HISS predicts that ordered In0.5Al1.5NAs [P3m1, #156] has a mean atomic volume of 17.1 Å3/atom.
SevenNet-0 (machine-learned potential) predicts that A15 V3Ir [Pm-3n, #223] ([001] axis strained uniaxially by +3%) has a mean atomic volume of 13.7 Å3/atom. Experimentally, unstrained V3Ir (Pm-3n) has a volume of 13.70 Å³/atom (diffraction).
DFT-PBEsol gives ordered In0.5Al0.25Ga0.25S0.5Te0.25Se0.25 [Pm, #6] a mean atomic volume of 24.5 Å3/atom.
MACE-MPA-0 (machine-learned potential) gives Rh3Pt6Zn2Cd [C2/m, #12] a mean atomic volume of 15.1 Å3/atom.
r²SCAN+D3(BJ) predicts that Pd4AgGaP [P4/mmm] has a mean atomic volume of 14.9 Å3/atom.
hybrid DFT (HSE06) gives Rh3CuAl4 [P4/mmm, #123] a mean atomic volume of 13.1 Å3/atom.
EAM (force field) gives Ta2W2Co [I4/mmm, #139] (remark: not the ground state) a mean atomic volume of 15.7 Å3/atom.
MS0 predicts that In4N3As [Pmm2, #25] has a mean atomic volume of 18.3 Å3/atom.
PET-MAD-S 1.6 (machine-learned potential) predicts that SrPd2P4 [I4/mmm, #139] has a mean atomic volume of 19.4 Å3/atom.
PET-OMat-S (machine-learned potential) gives TiWCN [I4_1md, #109] a mean atomic volume of 10.2 Å3/atom.
DFT (LDA) predicts that ScZnAlO4 [R3m, #160] has a mean atomic volume of 10.5 Å3/atom.
DFT (LDA) predicts that fcc ruthenium has a mean atomic volume of 13.2 Å3/atom. Measurements on Ru (P63/mmc) find a volume of 13.57 Å³/atom (diffraction).
r²SCAN+D3(BJ) predicts that silica [C222_1, #20] ([001] axis strained uniaxially by +3%) has a mean atomic volume of 14.8 Å3/atom. In the lab, unstrained SiO2 (C2221) shows a volume of 15.08 Å³/atom (diffraction).
MS-B86bl predicts that CrB-type YGe has a mean atomic volume of 22.7 Å3/atom.
optB86b-vdW predicts that Pt2CuIn [Cmmm] has a mean atomic volume of 15.7 Å3/atom.
DFT-PBEsol gives LuAgO [P4/nmm, #129] a mean atomic volume of 16.9 Å3/atom.